First-principles data

According to vdW-DF-cx, the (110) surface of Co2NiCu2 in I4mm (3.5 Å film) has a calculated E_gap of 0.0 eV.
According to MVS, the (100) facet of tetragonal Cu3Pt in I4/mmm, No. 139 (7.4 Å thin film) has a calculated E_gap of 0.0 eV. As measured, bulk Cu3Pt (disordered fcc (A1), Fm-3m) has a band gap of 0 eV (metallic, no gap).
According to r²SCAN-L, tetragonal P2Ti2W in P4/mbm, No. 127 has a calculated E_gap of 0.0 eV.
According to DFT-LDA, monoclinic ordered Cd2Zr0.75Ti0.25O4 in P2, No. 3 has a calculated E_gap of 1.7 eV.
At the OFR2 level, monoclinic Se4Sn3 in C2/m, No. 12 shows a calculated E_gap of 0.0 eV.
According to HSE06 hybrid DFT, Heusler Co2GaMn in Fm-3m, No. 225 has a calculated E_gap of 0.0 eV. As measured, Co2GaMn (Fm-3m) has a band gap of 0 eV (a metal, no gap).
According to r2SCAN meta-GGA, the (311) facet of L12 AlNi3 (4.2 Å thin film) has a calculated E_gap of 0.0 eV. Measurements on bulk AlNi3 (Cu3Au type, Pm-3m) find a band gap of 0 eV (a metal, no gap).
At the HSE06 hybrid DFT level, the (101) facet of tetragonal Ba3Ni2O6 in I4/mmm, No. 139 (3.8 Å thin film) (remark: doubtful) shows a calculated E_gap of 0.8 eV.
According to HSE06 hybrid DFT, triclinic Cl5LiPb2 in P1, No. 1 has a calculated E_gap of 4.1 eV.
According to HSE06 hybrid DFT, the (11-20) facet of trigonal ordered Hf0.5Zr0.5Sb0.5As0.5 in P-3m1, No. 164 (5.8 Å thin film) has a calculated E_gap of 0.0 eV.
At the HSE06+D3(BJ) level, monoclinic Hf2Se10Sn3 in C2/m, No. 12 shows a calculated E_gap of 0.0 eV.
At the HSEsol level, monoclinic InScSe3Zn in P21/m, No. 11 shows a calculated E_gap of 1.5 eV.